[DFT-PBEsol] (1 0 0)-oriented WGeSi surface (P4/nmm), 11.4 Å thick film: calculated energy band gap = 0.00 eV
[HSE06@PBE] (11-20)-oriented CuPt-ordered Ga2PAs surface, 9.8 Å thick film: calculated energy band gap = 1.50 eV [experiment: bulk GaP0.5As0.5 (alloy, F-43m): band gap 2.05 eV]
[PBE0@PBE] (11-20)-oriented Ge3SSeTe surface (P3m1), 5.9 Å thick film: calculated energy band gap = 1.59 eV
[vdW-DF-cx] C (R-3m), 2D sheet, 2L: calculated energy band gap = 0.00 eV [experiment: C (graphene, P6/mmm): band gap 0.0 eV (monolayer)]
[DFT-HSE06] ZrTiBa2O6 (P4/mmm): calculated energy band gap = 3.23 eV [experiment: ZrTiBa2O6 (alloy, Pm-3m): band gap 3.3 eV (diffuse reflectance)]
[DFT-HSE06] BN (Fmm2), sheet, 2 layers: calculated energy band gap = 5.46 eV [experiment: BN (hexagonal, P63/mmc): band gap 5.9 eV (monolayer, 298 K, approximate value)]
[DFT-PBE] M-type LuTaO4 (C2/c): calculated energy band gap = 4.05 eV
[DFT-r2SCAN] wurtzite InSb (P63mc) (remark: doubtful: the gap is so narrow that the bands may be crossed or inverted): calculated energy band gap = 0.05 eV [experiment: InSb (zincblende, F-43m): band gap 0.18 eV (298 K)]
[DFT-PBE] Zn3MgO4 (P3m1): calculated energy band gap = 1.20 eV [experiment: Zn3MgO4 (alloy, P63mc): band gap 3.83 eV (film, optical absorption)]
[HSE06@PBE] HfZrO4 (Pmmn), (010) surface, 3.6 Å film: calculated energy band gap = 5.54 eV
[DFT-HSE06] PtSn2SSe5 (Cm), 2D sheet, 2L: calculated energy band gap = 2.05 eV
[B3LYP] VCu3Se2S2 (Cmm2) (remark: doubtful: the run may have ended in a false, metastable or unconverged electronic or spin state): calculated energy band gap = 2.19 eV
[LDA+U] ZnCoMn2F8 (P2/m): calculated energy band gap = 1.94 eV
[HSE06@PBE] zinc-blende ZnS (F-43m): calculated energy band gap = 3.15 eV [experiment: band gap 3.8 eV (sphalerite, p-type)]
[DFT-PBEsol] (1 0 0)-oriented orthorhombic perovskite ZrSrO3 surface (Pnma), 8.7 Å thick film: calculated energy band gap = 3.57 eV
[DFT-PBE] SnSi2 (I4/mmm), (110) surface, 11.8 Å film: calculated energy band gap = 0.00 eV
[DFT (LDA)] TiZrSi2O8 (Pm): calculated energy band gap = 4.18 eV
[GW (G0W0 from PBEsol)] zinc-blende BAs: calculated energy band gap = 1.80 eV [experiment: band gap 1.82 eV (zincblende)]
[DFT-PBEsol] TiO2, film with its surfaces parallel to the (110) planes, around 10 angstroms thick, outermost oxygen swapped out for selenium: calculated energy band gap = 0.00 eV
[HSE06@PBE] (11-20)-oriented Zn2MgTe3 surface (P3m1), 8.7 Å thick film: calculated energy band gap = 2.84 eV
[DFT-PBEsol] NiAsP (Pca21), (010) surface, 11.1 Å film: calculated energy band gap = 0.00 eV
[DFT-PBEsol] LiNbO3-type TiMgO3 (R3c): calculated energy band gap = 3.42 eV [experiment: TiMgO3 (R-3): band gap 3.7 eV (298 K)]
[HSE06@PBE] (0 1 0)-oriented NbBiO4 surface (P2/c), 17.2 Å thick film: calculated energy band gap = 3.92 eV [experiment: NbBiO4 (Pnna): optical gap 3.08 eV (at an unstated temperature, by diffuse reflectance, on a polycrystal)]
[DFT (LDA)] MoTi (Cmme): calculated energy band gap = 0.00 eV